Simulation summary

| Formula | Space group | System | Functional | Calculated VBM–CBM gap [eV] | lab value |
|---|---|---|---|---|---|
| orthorhombic CdP$_2$ (cadmium diphosphide) | Pna2$_1$ | -1% uniaxial strain parallel to [010] | DFT (PBEsol) | 1.3 | unstrained CdP2 (P43212): band gap = 2.02 eV (single crystal, 293 K) |
| Ga5Al2SbAs6 | R3m | +2% uniaxial strain along [11-20] | hybrid DFT (HSE06) | 0.4 | - |